* Mn2MoS2Se4 in P3m1, No. 156: PBEsol+SOC net magnetization 0.5 Bohr magnetons per atom
* AlVO3 in C2/m, No. 12, moments aligned in the same direction: HSE net magnetization 0.4 Bohr magnetons per atom
* MgVN2 in P63/mmc, No. 194: r²SCAN net magnetization 0.2 Bohr magnetons per atom
* H4FeO2Cl2 in C2/m, No. 12: B3LYP net magnetization 0.4 Bohr magnetons per atom [measured: saturation moment per atom = 0.4722 μB (in a saturating field, 4 K, static-field magnetization)]
* Nb2MnAu9 in P4/mmm, No. 123: GGA-PBEsol (remark: doubtful) net magnetization 0.6 Bohr magnetons per atom
* MnZrO3 in R3c, No. 161, -0.75% equibiaxial strain in (0001): LDA net magnetization 0.0 Bohr magnetons per atom
* Fe2PdPtTe8 in C2/m, +1% biaxial strain in the (001) plane: GGA-PBEsol net magnetization 0.2 Bohr magnetons per atom
* VAu4 in C2/m, No. 12, (100) biaxial strain, ε_∥ = +3%, ε_⊥ = 0: HSE net magnetization 0.0 Bohr magnetons per atom [measured: unstrained VAu4 (I4/m): saturation moment per atom = 0.2 μB (0 K, approximate value, ordered alloy)]
* cerium monosilicide (CeSi) in Pnma, No. 62, +1.6% uniaxial deformation along [010], cell otherwise fixed: GGA-PBEsol net magnetization 0.3 Bohr magnetons per atom [measured: unstrained CeSi (orthorhombic FeB-type, Pnma): saturation moment per atom = 0.875 μB (single crystal)]
* MgAg2Mn2O6 in R-3: rSCAN net magnetization 0.5 Bohr magnetons per atom
* Nb2Co7 in C2/m: PBEsol+SOC net magnetization 0.6 Bohr magnetons per atom
* Mn2Ag in I4/mmm: r²SCAN+rVV10 (remark: not the ground state) net magnetization 2.5 Bohr magnetons per atom
* V3Se2Te4 in P3m1, on the lattice of Mo3Se2Te4: LDA (remark: doubtful: the smearing may have much effect on the result) net magnetization 0.1 Bohr magnetons per atom
* FePSe in Immm, No. 71, at the lattice parameters of TiPSe: GGA-PBEsol net magnetization 0.4 Bohr magnetons per atom
* Ba2CaRuO6 in I4/m, No. 87: mBEEF (remark: not the ground state) net magnetization 0.2 Bohr magnetons per atom
* GeTiSe3 in R-3, No. 148, at 3 GPa: r²SCAN+D3(BJ) net magnetization 0.1 Bohr magnetons per atom
* Fe3Ni in P4/mmm, No. 123: PBEsol+SOC net magnetization 2.1 Bohr magnetons per atom
* MnFeHfGe2 in I-4m2, No. 119: GGA-PBEsol net magnetization 0.7 Bohr magnetons per atom
* Ru2Co11NiZn2 in I4/mmm, No. 139, (001) biaxial strain, ε_∥ = +2%, ε_⊥ = 0: SOGGA11 net magnetization 0.7 Bohr magnetons per atom
* BaNdMn2O6 in P4/mmm: GGA-PBEsol net magnetization 1.0 Bohr magnetons per atom
* La2NiAlO6 in R-3, No. 148: HSE12 net magnetization 0.1 Bohr magnetons per atom
* V4Mo3Co in P4/mmm, No. 123: optB86b-vdW+SOC net magnetization 0.1 Bohr magnetons per atom
* tetrataenite (FeNi): PBEsol+SOC net magnetization 1.6 Bohr magnetons per atom [measured: Fe0.5Ni0.5 (alloy, Fm-3m): saturation moment per atom = 1.56 μB (single crystal, 300 K, disordered, volume magnetization)]
* Co5Ni in Cmmm, No. 65, uniaxially strained by +0.8% along [100]: GGA-PBEsol net magnetization 1.5 Bohr magnetons per atom